Computed values

Q: What does SevenNet-0 (machine-learned potential) give for the W-Pt compound WPt5 [R32]?
A: The Hill-averaged shear modulus GH is 56.19 GPa, the modulus of elasticity (Hill average) is 157.5 GPa, the elastic constant C11 is 348.0 GPa, the elastic constant C12 is 243.6 GPa, the elastic constant C13 is 211.2 GPa and the elastic constant C33 is 376.9 GPa.

Q: What does WC give for the Ba-Pt compound BaPt2 [Fd-3m]?
A: The computed band gap is 0.00 eV.

Task: estimate the PET-OMat-S (machine-learned potential) result for MgNb2Rh3 [P4/mmm].
Answer: Hill-averaged shear modulus GH 58.81 GPa, modulus of elasticity (Hill average) 156.9 GPa, elastic constant C11 229.5 GPa, elastic constant C12 113.8 GPa, elastic constant C13 129.7 GPa and elastic constant C33 217.1 GPa

Task: estimate the DFT (r2SCAN) result for zirconium molybdenum nitride (ZrMoN) [P31m].
Answer: formation energy -0.92 eV atom⁻¹

Q: What does hybrid DFT (HSE06) give for Cu2HgSiSe4 [I-42m] (-4.5% biaxial strain in the (001) plane)?
A: The a is 5.492 Å, the length of lattice vector c is 11.66 Å, the density is 6.343 g/cm^3, the mean distance to the closest neighbouring atom is 2.359 Å, the shortest Se–X distance (X in the first shell) is 2.284 Å and the first-shell Se bond distance (max.) is 2.621 Å.
As measured, unstrained Cu2HgSiSe4 (wurtz-stannite, Pmn21) has a density of 6.248 g/cm³ (300 K, X-ray).

Q: What does HSE12s+SOC give for scandium molybdenum tin germanide (Sc4Mo4Sn3Ge) [I4mm] (on the lattice of Sc4Nb4Sn3Ge)?
A: The computed band gap is 0.00 eV.

Task: estimate the r²SCAN+rVV10 result for Sr2CuO3 [Immm] (-2% uniaxial strain along [001]).
Answer: volume 14.2 Å3/atom
Experiment gives unstrained Sr2CuO3 (Immm) a volume of 14.54 Å³/atom (diffraction).

Q: What does DFT (r2SCAN) give for yttrium platinum antimonide (YPtSb) [F-43m]?
A: The Voigt-Reuss-Hill Poisson ratio ν_VRH is 0.289, the polycrystalline P-wave velocity is 4.345 km/s, the shear sound speed (polycrystalline) is 2.365 km/s and the Debye temperature derived from elastic moduli is 273.0 K.
Experimentally, YPtSb (F-43m) has a longitudinal speed of sound of 4.409 km/s (polycrystal, 92.4% dense, ultrasonic pulse echo), a transverse speed of sound of 2.512 km/s (polycrystal, 92.4% dense, ultrasonic pulse echo) and a Debye temperature of 283 K (polycrystal, 92.4% dense, from elastic constants, from ultrasonic pulse-echo speeds of sound).

Task: estimate the PET-OMat-S (machine-learned potential) result for W2Mo4C5Si [P3m1].
Answer: formation energy -0.17 eV atom⁻¹

Q: What does DFT (r2SCAN) give for Ti3SbGa2N2 [P3m1]?
A: The density is 5.755 g/cm^3, the mean distance to the closest neighbouring atom is 2.333 Å, the a is 3.093 Å, the length of lattice vector c is 15.07 Å and the average of the 3 shortest interatomic distances from the Sb site is 3.006 Å.

Q: What does DFT (PBEsol) give for GeSnO3 [R-3]?
A: The Hill-averaged shear modulus GH is 16.21 GPa, the modulus of elasticity (Hill average) is 41.90 GPa, the elastic constant C11 is 157.3 GPa, the elastic constant C12 is 54.09 GPa and the elastic constant C13 is 8.62 GPa.

Q: What does DFT (r2SCAN) give for tungsten nitride (WN2) [Fd-3m] (+1.2% biaxial strain in the (001) plane)?
A: The elastic strain energy is 2.308 meV/atom and the mean in-plane stress σ∥ (positive = tensile) is 1.256 GPa.